DFT results

With HSE06, we obtain for GaB4N3P2 (Imm2) a calculated smallest direct gap of 1.795 eV. Calculations on Sc2InAl2N5 (R-3m) with HSE06 yield a calculated smallest direct gap of 2.861 eV. With r2SCAN-L, we obtain for wolframite-type scandium niobate (under biaxial strain of +3% in the (001) plane, other dimensions fixed) a calculated smallest direct gap of 3.424 eV. Experimentally, unstrained ScNbO4 (monoclinic wolframite-type, P2/c) has a band gap of 4.8 eV (powder, UV-vis diffuse reflectance). Calculations on Ga2AlP3 (P3m1) (+2% biaxial strain in the (0001) plane, other dimensions held) with r2SCAN0 yield a calculated smallest direct gap of 3.321 eV. With LDA, we obtain for SnBi2S2Te2 (R3m) (remark: doubtful: the gap is so narrow that the bands may be crossed or inverted) a calculated smallest direct gap of 0.113 eV. With M11, we obtain for InAl3Sb4 (Amm2) a calculated smallest direct gap of 5.201 eV. With HSE06, we obtain for Mg6ZnO7 (I4/mmm) (ε_biax = +2.4% in the (110) plane) a calculated smallest direct gap of 5.178 eV. Calculations on Be6S5O (P31m) (+1.6% biaxial strain in the (0001) plane) with PBEsol+D3(BJ) yield a calculated smallest direct gap of 3.670 eV.